DFT results

With PBEsol, we obtain for ZrW2 [Fd-3m] (+1% biaxial strain in the (110) plane) a volume of 18.3 Å³ per atom. Experimentally, unstrained ZrW2 (Fd-3m) has a volume of 18.51 Å³/atom (diffraction).
With MACE-MPA-0 (machine-learned potential), we obtain for Hg2S [No. 224] a volume of 41.0 Å³ per atom.
With PBEsol, we obtain for fcc Hf a volume of 21.5 Å³ per atom. Experimentally, Hf (P63/mmc) has a volume of 22.35 Å³/atom (diffraction).
Calculations on TiZn3 [No. 225] with r2SCAN yield a volume of 14.4 Å³ per atom. Experiment gives TiZn3 (Pm-3m) a volume of 15.20 Å³/atom (diffraction).
Calculations on TiPtSi [No. 62] with PBEsol yield a volume of 14.5 Å³ per atom.
With PBE, we obtain for CuAl [No. 59] a volume of 13.7 Å³ per atom. Experimentally, CuAl (C2/m) has a volume of 14.03 Å³/atom (diffraction).
Calculations on HfTaC2 [No. 129] ((2,2) superlattice) with PBEsol yield a volume of 11.5 Å³ per atom.
With r2SCAN, we obtain for HfV3N4 [No. 123] a volume of 9.6 Å³ per atom.
Calculations on half-Heusler ZrNiSn [No. 216] with PET-MAD-S 1.6 (machine-learned potential) yield a volume of 19.0 Å³ per atom. Experiment gives it a volume of 18.91 Å³/atom (diffraction).
Calculations on CrMo3 [No. 225] with PET-OMAD-S (machine-learned potential) yield a volume of 14.4 Å³ per atom.
Calculations on cubic Laves phase HfZn2 with PW91 yield a volume of 16.5 Å³ per atom. Measurements on it find a volume of 16.34 Å³/atom (diffraction).
With EAM (force field), we obtain for Cr3Si-type Mo3Al (at 12 GPa) a volume of 15.6 Å³ per atom.
Calculations on WIr2Ti [No. 123] with PBE yield a volume of 15.1 Å³ per atom.
Calculations on SiSn [No. 166] with GFN1-xTB (tight binding) yield a volume of 26.5 Å³ per atom.
With PBEsol, we obtain for c-BP (uniaxially strained by +1.2% along [111]) a volume of 11.7 Å³ per atom. Experiment gives unstrained BP (F-43m) a volume of 11.77 Å³/atom (diffraction).
With r2SCAN, we obtain for rock-salt ZrC [Fm-3m] (-1.5% biaxial strain in the (001) plane) a volume of 12.8 Å³ per atom. When unstrained ZrC (Fm-3m) is measured, the volume is 12.98 Å³/atom (298 K, diffraction).
Calculations on C [No. 166] with rev-vdW-DF2 yield a volume of 9.0 Å³ per atom. In experiments on C (Fd-3m), the volume is 5.67 Å³/atom (293 K, diffraction).
With MACE-MPA-0 (machine-learned potential), we obtain for Sr2ZnN2 [No. 139] a volume of 19.4 Å³ per atom. In experiments on it, the volume is 19.24 Å³/atom (diffraction).
With PBEsol, we obtain for WZrTi2N2 [No. 38] a volume of 12.8 Å³ per atom.
With PBEsol, we obtain for Ru3Ag [No. 123] a volume of 14.2 Å³ per atom.
Calculations on ω-Ti with PBEsol yield a volume of 16.5 Å³ per atom. As measured, Ti (P63/mmc) has a volume of 17.64 Å³/atom (diffraction).
With PET-OMat-S (machine-learned potential), we obtain for cubic ZnS (+0.8% biaxial strain parallel to (001)) a volume of 20.3 Å³ per atom. When unstrained ZnS (F-43m) is measured, the volume is 19.78 Å³/atom (diffraction).
With LDA, we obtain for YCdPb [No. 216] a volume of 26.6 Å³ per atom.
With PBEsol, we obtain for ScAgO2 [No. 194] a volume of 13.6 Å³ per atom.